Calculated properties

[DFT (LDA)] CdS, (11-20) film, about 8 Å thick: electron affinity (EA) = 4.70 eV
[rSCAN] Mo₂S₂SeTe [#156], neutral Te vacancy, 24-atom cell (remark: doubtful): M_tot per cell = 0.125 μB, maximum local spin moment = 0.047 μB
[HSEsol] InGaS₂ [#164], ultrathin sheet, 1 layer (remark: doubtful): E_vac − E_VBM = 6.85 eV
[r2SCAN+D3(BJ)] In₄YGaAl₆N₁₂ [#1], neutral N vacancy (site 2 of 12), 24-atom cell: theoretical largest spacing between adjacent energy levels near the Fermi level = 1.897 eV, theoretical energy gap between occupied and unoccupied states = 0.000 eV
[PBEsol+D3] MgCdZn₄O₆ [#156], neutral Zn vacancy (site 3 of 4), 36-atom cell (remark: doubtful: the moment doesn't fit the electron count, so bands are partly filled on this k-mesh): M_tot per cell = 1.843 μB, maximum local spin moment = 0.373 μB
[DFT-PBE] SiO₂ (silica) [#20], (1 1 0) surface, 13.0 Å film: E_vac − E_VBM = 6.32 eV [experiment: SiO2 (amorphous): ionisation energy 9.4 eV]
[revTPSS] CaCu₅ [#191]: near-Fermi-level density of states (DOS, window half-width ≈ 0.4 eV) = 0.394 states/eV per atom
[PBE+D3(BJ)] Al4P2AsSb [R3m] (remark: doubtful: it includes the strain energy of another functional's geometry): formation energy = -0.35 eV/atom
[RPBE] HgCdSe2 [P3m1], (11-20) surface, 6.6 Å film: E_vac − E_VBM = 5.63 eV
[PBE+D3(BJ)] 1T-titanium diselenide, ultrathin sheet, 3 layers: energy of cleavage = 0.61 J/m²
[HSE06@PBE] (11-20)-oriented wurtzite zinc selenide surface [#186], 6.0 Å film: electron affinity (EA) = 3.25 eV [experiment: ZnSe (F-43m): electron affinity 4.09 eV (300 K)]
[DFT-PBEsol] omeiite (OsAs2) [Pnnm], Sb substituting for As, 1 in 16: substitution energy E_sub = 0.64 eV
[HSE03] MgZnO2 [P4/mmm], (110) surface, 8.5 Å film: theoretical bandgap energy = 2.65 eV [experiment: MgZnO2 (alloy, P63mc): band gap 4.5 eV (film)]
[DFT (LDA)] (1 0 0)-oriented ScYO₃ surface [#12], 17.5 Å film: electron affinity (EA) = 2.47 eV
[DFT (LDA)] zinc-blende tantalum carbide: bulk modulus K = 252 GPa [experiment: TaC (Fm-3m): bulk modulus 330 GPa (298 K, isothermal)]
[r2SCAN+D3(BJ)] CdTeMoO6 [P-421m], sheet, 2 layers: hole effective mass (harmonic mean over directions) = 3.713 m_e
[Tersoff (force field)] 4H-germanium [#194], neutral Ge vacancy (site 2 of 2), 32-atom cell, from the pure elements: ΔEf = 3.62 eV
[DFT-HSE06] CrGaS2Br2 [Pmm2], sheet, 2 layers: theoretical bandgap energy = 1.49 eV
[DFT-PBEsol] ZrVTe₃S₅ [#1]: theoretical bandgap energy = 0.00 eV
[DFT-PBEsol] C40 NbSi2 [P6222], (0001) surface, 4.4 Å film: electron work function = 4.41 eV [experiment: NbSi2 (P6222): work function 4.19 eV (298 K)]
[r2SCAN+D3(BJ)] anti-litharge copper(I) iodide: electron effective mass m* = 0.23 m_e [experiment: CuI (F-43m): electron mass 0.3 m_e (quoted handbook value)]
[DFT-PBE] HfZrGe₂O₈ [#119], Sb at the Ge position (site 1 of 2), 1 in 6 (remark: doubtful): M_tot per cell = 0.111 μB, maximum local spin moment = 0.014 μB
[DFT-PBEsol] Co₃B (tricobalt boride) [#62], (0 0 1) surface, 6.5 Å film: near-Fermi-level density of states (DOS, window half-width ≈ 0.2 eV) = 1.153 states/eV per atom, spin polarization near EF = -57.93 %, maximum local spin moment = 1.526 μB
[DFT-PBE] InGaAlN₃ [#156]: a-axis lattice constant = 3.294 angstrom, c-axis lattice parameter = 8.146 angstrom, density ρ = 5.502 g/cc, average nearest-neighbor distance ⟨dNN⟩ = 1.958 angstrom, shortest interatomic distance = 1.894 angstrom